Simulation summary

When C20H17N3O3 [P1] (at 0.5 GPa) is calculated with r2SCAN+D3(BJ), the cell volume per atom is 9.0 Å3/atom. Measurements on C20H17N3O3 (P1) at ambient pressure find a volume of 10.45 Å³/atom (293 K, diffraction).
When NaAlSi [P4/nmm] (+2% biaxial strain in the (001) plane) is calculated with PBEsol, the DOS within ~0.2 eV of E_F is 0.144 states/eV per atom, the ΔE vs. the undeformed cell is 4.708 meV atom⁻¹ and the ⟨σ_∥⟩ (tension positive) is 1.979 GPa.
We ran r2SCAN+D3(BJ) on Mo2Se8VZr [Pmm2] and found that its net magnetization is 0.06 Bohr magnetons per atom.
We ran PBEsol on barium ozonide [C2/c] and found that its DOS within ~0.4 eV of E_F is 0.716 states/eV per atom.